First-principles data

| Compound | Symmetry | Case | Functional | Remark | Highest Γ-point phonon frequency [cm⁻¹] | experiment |
|---|---|---|---|---|---|---|
| Ga2Al3P5 | I-4m2 | at 3 GPa | LDA | without LO-TO splitting | 491 | - |
| BeZnS2 (beryllium zinc sulfide) | I-42d, no. 122 | - | PET-MAD-S 1.6 (machine-learned potential) | without LO-TO splitting | 566 | - |
| LiRh2Al intermetallic | Fm-3m, no. 225 | using the MnRh2Al cell parameters | PET-OMat-S (machine-learned potential) | without LO-TO splitting | 411 | - |
| Ag5In intermetallic | P-62m, no. 189 | - | PET-OMAD-S (machine-learned potential) | without LO-TO splitting | 168 | - |
| ZrCu2Ga | Fm-3m | -1.5% uniaxial strain along [111] | r2SCAN | without LO-TO splitting | 219 | - |
| Lu5TlWO12 | P1 | - | r2SCAN | without LO-TO splitting | 819 | - |
| LaRu2Cu2C (lanthanum ruthenium copper carbide) | P4/mmm, no. 123 | - | PET-OMAD-S (machine-learned potential) | without LO-TO splitting | 479 | - |
| CaBi | P63/mmc | +1.6% biaxial strain in the (0001) plane, other dimensions held | PET-OMat-S (machine-learned potential) | without LO-TO splitting | 169 | - |
| Hf2Al intermetallic | I4/mcm, no. 140 | - | PET-OMat-S (machine-learned potential) | without LO-TO splitting | 406 | - |
| LaTeF | P63/mmc, no. 194 | - | r2SCAN | without LO-TO splitting | 254 | - |
| Mg2CuAlSe4 (magnesium copper aluminum selenide) | I-42m, no. 121 | -1.5% biaxial strain parallel to (100) | PET-OMAD-S (machine-learned potential) | without LO-TO splitting | 347 | - |
| AgCo2Al3 intermetallic | P4/mmm, no. 123 | - | PBEsol | without LO-TO splitting | 375 | - |
| ScAg2GaS4 (scandium silver gallium sulfide) | I-4, no. 82 | - | PBEsol | without LO-TO splitting | 361 | - |
| Zr3S2Se4 | R3, no. 146 | ε = +2% along [0001], all other strain components zero | GFN1-xTB (tight binding) | doubtful: it relaxed to a cell whose proportions differ from the given one's by over 8%; without LO-TO splitting | 256 | - |
| Pd3CuIn2 intermetallic | P4/mmm, no. 123 | - | PBEsol | without LO-TO splitting | 189 | - |
| Bi4SOSe2Cl4 | Cm, no. 8 | ε = +4.5% along [001], all other strain components zero | rVV10 | without LO-TO splitting | 418 | - |
| HgMg3Se3Te | P3m1, no. 156 | - | r2SCAN | without LO-TO splitting | 293 | - |
| Be2AuGaSe4 (beryllium gold gallium selenide) | I-42m, no. 121 | - | HSE06 | without LO-TO splitting | 490 | - |
| Ir2PdZn3 intermetallic | Cmmm, no. 65 | - | r2SCAN | without LO-TO splitting | 233 | - |
| In5GaAl2O12 | P1 | +1% biaxial strain in the (100) plane | PBEsol | without LO-TO splitting | 687 | - |
| L12 Pt3In | - | +1.6% biaxial strain parallel to (111) | PBEsol | without LO-TO splitting | 184 | - |
| TaVSn intermetallic | Imma, no. 74 | using the TaVGa cell parameters | PBEsol | without LO-TO splitting | 491 | - |
| InSc3SeTe5 | R3m, no. 160 | - | rVV10 | without LO-TO splitting | 239 | - |
| BaMgPH | P63mc, no. 186 | biaxially strained by -3% in the (0001) plane, cell otherwise fixed | PBEsol | without LO-TO splitting | 1184 | - |
| Zr2CuGe (zirconium copper germanide) | P4/mmm, no. 123 | using the Ti2CuGe cell parameters | HSEsol | without LO-TO splitting | 336 | - |
| α-ThSi2-type LaSi2 | - | - | MACE-MPA-0 (machine-learned potential) | without LO-TO splitting | 354 | - |
| ZrPd3Au2 intermetallic | Cmmm, no. 65 | - | SevenNet-l3i5 (machine-learned potential) | without LO-TO splitting | 167 | - |
| In4PAs2Sb | R3m, no. 160 | - | PBEsol | without LO-TO splitting | 301 | - |
| LiCuAl2Se4 (lithium copper aluminum selenide) | I-42m, no. 121 | - | r2SCAN | without LO-TO splitting | 413 | - |
| Ru3HgSiGe | I4/mmm, no. 139 | - | PET-OMat-S (machine-learned potential) | without LO-TO splitting | 310 | - |
| zircon-type LuPO4 | I41/amd, no. 141 | external pressure of 8 GPa | PBEsol | without LO-TO splitting | 1091 | LuPO4 (I41/amd) at ambient pressure: highest zone-centre phonon 1069 cm⁻¹ (single crystal, polarized micro-Raman at room temperature) |
| BaSnF6 | R-3m | - | r2SCAN+D3(BJ)-ATM | without LO-TO splitting | 589 | - |